According to DD-PBE0, N (space group P63/mmc) (at 1.5 GPa) has a calculated direct band gap of 13.37 eV and a median optical excitation energy of 18.63 eV. When N2 (Pa-3) is measured, the optical gap is 8.5 eV (film, 6 K, VUV absorption).